## SnSiC2 (space group R3m)
optB88-vdW results
directionally averaged hole effective mass (harmonic mean): 0.395 m0

## LuRe6Sn6 (space group P6/mmm), (0001)-plane biaxial strain: +2.4%, cell clamped out of plane
PBEsol results
DOS within ~0.4 eV of EF: 0.917 states/eV per atom
mean in-plane stress (negative in compression): 9.592 GPa

## layered LiCoO2 (space group R-3m), +3% uniaxial strain along [0001]
revPBE results
V/N: 8.7 Å³/atom
experiment: unstrained LiCoO2 (R-3m): volume = 8.04 Å³/atom (298 K, diffraction)

## Pb8S7Se (space group P2/m), (001)-plane biaxial strain: +1.5%, cell clamped out of plane
PBEsol results
strain energy Es: 4.496 meV atom⁻¹
mean in-plane stress (negative in compression): 1.858 GPa

## Ga3P2As (space group P3m1), at a pressure of 4 GPa
PBEsol results
remark: without LO-TO splitting
ω_max(Γ): 386 cm-1

## Heusler Co2MnSi
PBE results
DOS within ~0.2 eV of EF: 0.300 states/eV per atom
Fermi-surface average of vF: 5.185 10⁵ m/s
spin polarisation of the electronic states near the Fermi level: 99.70 %
largest on-site spin moment: 2.877 μB
experiment: ordered moment = 3.6 μB (L21, for Mn)

## L10 NiPd, P4/mmm-type order, 67% pairs of dissimilar atoms
PBEsol results
total magnetic moment per atom: 0.51 Bohr magnetons per atom

## Fe3Co3Ni4 (space group P4mm)
MACE-MPA-0 (machine-learned potential) results
Voigt–Reuss–Hill shear modulus: 92.76 GPa
Young's modulus (Voigt–Reuss–Hill average): 239.7 GPa
stiffness matrix element C11: 329.0 GPa
stiffness matrix element C12: 76.66 GPa
stiffness matrix element C13: 152.0 GPa
stiffness matrix element C33: 321.1 GPa

## HoFeIr2C2 (space group P-62m)
PBE results
remark: 4f levels left out
calculated lowest unoccupied minus highest occupied band energy on the Brillouin-zone sampling grid (can exceed the band gap, 0 if smaller than 0.1 eV): 0.00 eV

## ScInN2 (space group R-3m), uniaxial [1-100] strain of +2.4%, laterally clamped
PET-MAD-S 1.6+D3(BJ) (machine-learned potential) results
strain energy Es: 7.980 meV atom⁻¹
uniaxial stress (tension positive): 8.846 GPa

## Y4BiAsO4 (space group C2/m)
PBEsol results
calculated E_gap: 0.00 eV

## cubic perovskite CsCdF3, uniaxial strain ∥ [110]: -1%
PBEsol results
V/N: 17.8 Å³/atom